Computed values

- BaAg₂VS₄ (space group #23): PET-OMat-S (machine-learned potential) formation enthalpy -0.88 eV per atom
- PbTe (space group P63/mmc): LC-ωPBE+SOC average volume per atom 34.0 Å³ per atom [expt.: PbTe (Fm-3m): volume = 33.61 Å³/atom (298 K, diffraction)]
- InBi₃Sb₄O₁₂ (space group #1): SevenNet-l3i5 (machine-learned potential) (remark: doubtful: it relaxed to a cell whose proportions differ from the given one's by over 8%) Voigt–Reuss–Hill shear modulus 13.66 GPa, Hill-averaged Young's modulus 31.75 GPa, maximum zone-centre phonon frequency ω_max of the modelled cell 668.0 1/cm, ΔH_mix relative to BiSbO₃ (Pna21) and InSbO₃ (Pna21) 12.97 meV per atom, ν_VRH 0.162, longitudinal sound speed in the polycrystalline material 2.385 km/s
- LaBiO₂Se (space group #11), +3% strain along [001], no Poisson relaxation: r2SCAN+D3(BJ) average electronic part of the relative permittivity 6.502, static refractive index n(0) averaged over directions 2.550
- BaNi₂P₄ (space group #71): r²SCAN DOS near E_F (about ±0.2 eV) 0.294 states/eV per atom
- PtSSe (space group #156), at 2 GPa: rVV10 DOS near E_F (about ±0.4 eV) 0.263 states/eV per atom
- Mg₅Zn₂O₇ (space group #139): PBEsol birefringence (n_e − n_o) -0.027
- Ca₆Mg₃Ag₂Au (space group #65): PBEsol formation enthalpy -0.27 eV per atom